First-principles data

ordered Si0.5Ge0.5 [Amm2, No. 38] (biaxial ε_∥ = +2.4%, (100) plane) was studied in PBE+SOC, where its computed band gap equals 0.0 eV. In the lab, Si0.5Ge0.5 (alloy, amorphous) shows an optical gap of 1.43 eV (film, hydrogenated a-Si,Ge:H, about 50 at.% Ge, magnetron sputtered, Tauc plot).
A free-standing 2D crystal of aurous bromide (biaxial strain ε_∥ = -1%) was studied in DFT (PBE), where its ionization potential equals 5.4 eV.
Within DFT-LDA, ordered Ge0.5Si0.5O2 [C2, No. 5] (biaxial ε_∥ = -0.8%, (001) plane) is found to have an electron effective mass of 0.55 m_e.
Within DFT (PBEsol), InGa2Sb3 [I-4m2, No. 119] (biaxial ε_∥ = +1.2%, (100) plane) (remark: without LO-TO splitting) is found to have a highest zone-center phonon of 207 cm-1.
Ba2ZrTiO6 [P4/mmm, No. 123] was studied in PET-OMat-S (machine-learned potential), where its volume equals 14 Å³/atom.
Mo6SnS8 [R-3] (+1.6% biaxial strain in the (10-10) plane, other dimensions held) was studied in GFN1-xTB (tight binding), where its density of states within about 0.4 eV of the Fermi level equals 0.608 states/eV per atom, its energy relative to the unstrained cell equals 6.099 meV/atom and its mean in-plane stress, positive in tension equals 3.079 GPa.
Within DFT (PBEsol), rhombohedral elemental antimony [R-3m, No. 166] (pressure: 1 GPa) is found to have a lowest optical phonon at the zone centre (negative if imaginary) of 87.12 cm⁻¹.
Within DFT-LDA, CoCuAl [Pm, No. 6] (pressure: 2.5 GPa) is found to have a density of states within about 0.4 eV of the Fermi level of 0.844 states/eV per atom, a spin polarisation near the Fermi level of -25.90 % and a largest spin moment on one atom of 0.695 μB.
AlBN2 [P3m1] (+2% biaxial strain in the (0001) plane) was studied in PET-MAD-S 1.6 (machine-learned potential), where its energy relative to the unstrained cell equals 11.34 meV/atom and its mean in-plane stress, positive in tension equals 10.60 GPa.
Within DFT (PBE), hexagonal-diamond germanium [P63/mmc, No. 194] (remark: doubtful) is found to have a shear modulus (Hill average) of 43.06 GPa, a Young's modulus (Hill average) of 103.8 GPa, an elastic constant C11 of 119.3 GPa, an elastic constant C12 of 29.71 GPa, an elastic constant C13 of 23.35 GPa and an elastic constant C33 of 138.7 GPa. In experiments on Ge (Fd-3m), the shear modulus is 54.8 GPa and the Young's modulus is 133 GPa (polycrystal, 298 K).
Within rVV10, SbBN2 [Pmma, No. 51] is found to have a density of states within about 0.2 eV of the Fermi level of 0.473 states/eV per atom.
ZnMn2O4 [I41/amd] (+2.4% uniaxial strain along [001], other dimensions held) was studied in DFT (PBEsol) (remark: not the ground state), where its magnetic moment equals 1.1 μB/atom.
rock-salt lanthanum monotelluride [Fm-3m, No. 225] was studied in DFT (PBE), where its density of states within about 0.2 eV of the Fermi level equals 0.790 states/eV per atom, its mean Fermi velocity equals 5.554 10⁵ m/s, its shear modulus (Hill average) equals 22.43 GPa, its Young's modulus (Hill average) equals 59.18 GPa, its elastic constant C11 equals 138.1 GPa and its elastic constant C12 equals 12.61 GPa.
TiCo2Al [P4/mmm] (+3% biaxial strain in the (110) plane) was studied in DFT (PBEsol), where its computed band gap equals 0.0 eV.
Within PBE+U, Sr2Ca2Ni3F14 [P-62m, No. 189] is found to have a formation energy of -3.4 eV/atom.
Within vdW-DF, SnMoSe4 [P3m1, No. 156] is found to have a formation energy of -0.3 eV/atom.
Within PW91, dimanganese phosphide [P-62m, No. 189] is found to have a magnetic moment of 1.2 μB/atom.
Within PBE+SOC, wurtzite beryllium telluride (+0.75% [11-20] uniaxial strain) is found to have a volume of 23 Å³/atom.
ordered In0.25Ga0.75Te [P3m1, No. 156] was studied in PBE+D3(BJ), where its lowest optical phonon at the zone centre (negative if imaginary) equals 17.35 cm⁻¹.
ordered Cd0.5Hg0.5S [P3m1, No. 156] ((0001) biaxial strain, ε_∥ = +1.5%, ε_⊥ = 0) was studied in DFT (PBEsol), where its energy relative to the unstrained cell equals 4.268 meV/atom and its mean in-plane stress, positive in tension equals 1.945 GPa.
Sr6GaN5 [P63/mcm] was studied in DFT (PBEsol), where its lattice constant a equals 6.630 Å, its lattice constant c equals 12.90 Å, its density equals 4.500 g/cm³ and its mean distance to the nearest neighbour equals 2.345 Å. In the lab, it shows a = 6.667, c = 13 Å (173 K, diffraction).
Within DFT (PBE), TaNbVN3 [Pm, No. 6] (biaxial ε_∥ = -1.2%, (100) plane) is found to have a density of states within about 0.4 eV of the Fermi level of 0.149 states/eV per atom, an energy relative to the unstrained cell of 6.988 meV/atom and a mean in-plane stress, positive in tension of -9.027 GPa.
Within DFT (PBEsol), OI-hafnium(IV) oxide (biaxial ε_∥ = -1.6%, (001) plane) is found to have a lattice constant a of 5.053 Å, a lattice constant b of 5.165 Å, a lattice constant c of 10.18 Å, a density of 10.52 g/cm³, a mean distance to the nearest neighbour of 2.069 Å and a shortest distance from O to its first shell of neighbours of 2.033 Å. Experiment gives HfO2 (Pbca) a = 5.06, b = 10.017, c = 5.228 Å (diffraction, on the paper's own axes). Experiment gives unstrained HfO2 (phase not stated) a density of 10.01 g/cm³.
Within DFT-LDA, ordered In0.5Ga1.5O3 [Cm, No. 8] is found to have a formation energy of -2.1 eV/atom.